DFT results

AuCuClI [No. 25]
functional: vdW-DF-cx
calculated electronic band gap: 0.2 eV

ZnMnTe2 [No. 160], keeping the CoZnTe2 lattice
functional: r2SCAN+rVV10
calculated electronic band gap: 0.0 eV
expt.: unstrained ZnMnTe2 (alloy, F-43m): optical gap = 2.0 eV (UV-vis-NIR absorption edge)

SnTiZr2S8 [No. 12], ε_biax = +2.4% in the (100) plane
functional: GGA-PBE
calculated electronic band gap: 0.0 eV

Zr2WVO8 [Cmmm], -1.5% biaxial strain in the (001) plane, other dimensions held
functional: r²SCAN
calculated electronic band gap: 0.0 eV

ordered Ga0.5Al0.5N [No. 156]
functional: GW (G0W0 from PBE)
calculated electronic band gap: 4.3 eV

ReTi2TaS8 [No. 10]
functional: r2SCAN+D3(BJ)
calculated electronic band gap: 0.0 eV

A-gadolinium sesquioxide
functional: HSE
calculated electronic band gap: 5.5 eV
expt.: Gd2O3 (Ia-3): band gap = 5.3 eV (approximate)

ordered Ta0.5Nb0.5P [No. 1], ordered, space group Imm2
functional: HSEsol
remark: doubtful: the step to a band edge, which was taken from another method's bands, may not hold here
calculated electronic band gap: 0.0 eV

BaMgZrTiO6 [F-43m]
functional: HSE
calculated electronic band gap: 2.8 eV

ordered CuAl0.5Ga0.5O2 [No. 44]
functional: SCAN
calculated electronic band gap: 1.8 eV
expt.: CuAl0.5Ga0.5O2 (alloy, R-3m): band gap = 2.84 eV (optical absorption)

WMoS4 [P-6m2]
functional: GW (G0W0 from PBE)
calculated electronic band gap: 1.3 eV
expt.: WMoS4 (alloy, P63/mmc): band gap = 1.4 eV (photoluminescence at ambient conditions)

GaInO3 [No. 155], +3% biaxial (10-10) strain at constant perpendicular cell length
functional: GGA-PBEsol
calculated electronic band gap: 1.1 eV
expt.: unstrained GaInO3 (β-Ga2O3 type, C2/m): band gap = 3.3 eV (approximate)

ordered Hf0.5Zr0.5Si [No. 14], uniaxial [001] strain of +1.5%
functional: GGA-PBEsol
calculated electronic band gap: 0.0 eV

antifluorite Rb2S [Fm-3m]
functional: RPBE
calculated electronic band gap: 2.2 eV

SrAs2O6 [P-31m]
functional: HSE06@PBE
calculated electronic band gap: 5.0 eV

ordered ZrS0.5Se1.5, 2D sheet
functional: HSE
calculated electronic band gap: 1.1 eV

willemite-II trisilicon tetranitride, ε_biax = +2% in the (001) plane
functional: GGA-PBE
calculated electronic band gap: 3.9 eV
expt.: unstrained Si3N4 (amorphous): band gap = 5.0 eV (stoichiometric)

PbCdSe2 [P3m1]
functional: HSE06@PBE
calculated electronic band gap: 1.5 eV

ordered In0.75Ga0.25Te0.5Se0.5 [No. 156], ε_biax = -0.5% in the (0001) plane
functional: HSE06@PBE
calculated electronic band gap: 0.9 eV

VTi2HfO8 [No. 6]
functional: GGA-PBEsol
remark: doubtful: the gap is so narrow that the bands may be crossed or inverted
calculated electronic band gap: 0.1 eV

ilmenite-type silver bismuthate, ε_biax = -2.4% in the (0001) plane
functional: GGA-PBEsol
calculated electronic band gap: 0.0 eV
expt.: unstrained AgBiO3 (R-3): optical gap = 0.8 eV (diffuse reflectance)

BaCu [P63/mmc]
functional: revPBE
calculated electronic band gap: 0.0 eV

wurtzite aluminium arsenide
functional: GW (G0W0 from PBE)
calculated electronic band gap: 2.3 eV
expt.: AlAs (F-43m): band gap = 2.16 eV

ordered In0.5Al0.5P0.5Sb0.5 [No. 25], +4.5% [010]/[100] shear strain
functional: HSE
calculated electronic band gap: 0.7 eV